Computed values

HfSnTe₂S₂ (No. 10) | DFT-LDA | V/N: 26.0 Å³/atom
BaSrZrTiO6 (F-43m) | WC | V/N: 13.2 Å³/atom
alpha-SnO | rev-vdW-DF2 | V/N: 17.9 Å³/atom; vs lab value: volume = 17.46 Å³/atom (diffraction)
PdSeS (P213) | r2SCAN meta-GGA | V/N: 18.8 Å³/atom
SnSSe (No. 11) | PBE+D3(BJ) | V/N: 24.0 Å³/atom
MgZnO2 (P-4m2) | WC | V/N: 12.0 Å³/atom
Ga₃AlP₃Sb (No. 25) | GFN1-xTB (tight binding) | V/N: 23.5 Å³/atom
MnP-type PdSi (No. 62) | DFT (PBEsol) | V/N: 14.5 Å³/atom; vs lab value: volume = 14.51 Å³/atom (diffraction)